LDA gives CuHf2Sb3 (space group P-4m2) an atomic volume of 20.5 Å³ per atom. Experiment gives it a volume of 22.03 Å³/atom (diffraction).

PBEsol gives SrAuGe3 (space group I4mm) (on the lattice of SrAuSn3) (remark: doubtful) a phonon-limited in-plane resistivity ρab at 300 K of 69.28 μΩ cm, a 300 K lattice-scattering resistivity along c of 520.7 μΩ cm, a λe-ph of 2.084 and an electron mean free path (EMFP) at 300 K of 1.882 nm.

PBEsol predicts that tetragonal Mg2Zn3O5 (space group I-4m2) ((001)-plane biaxial strain: -2%) (remark: without LO-TO splitting) has an ω_max(Γ) of 632 cm-1.

PBEsol predicts that hexagonal sodium antimonide has a stiffness matrix element C33 of 49.93 GPa, a stiffness matrix element C44 of 8.74 GPa, a Poisson's ratio (Voigt–Reuss–Hill average) of 0.243, a speed of sound (longitudinal, polycrystalline) of 3.734 km s⁻¹, a polycrystalline transverse sound velocity of 2.177 km s⁻¹ and a θD from the mean sound velocity of 234.7 K.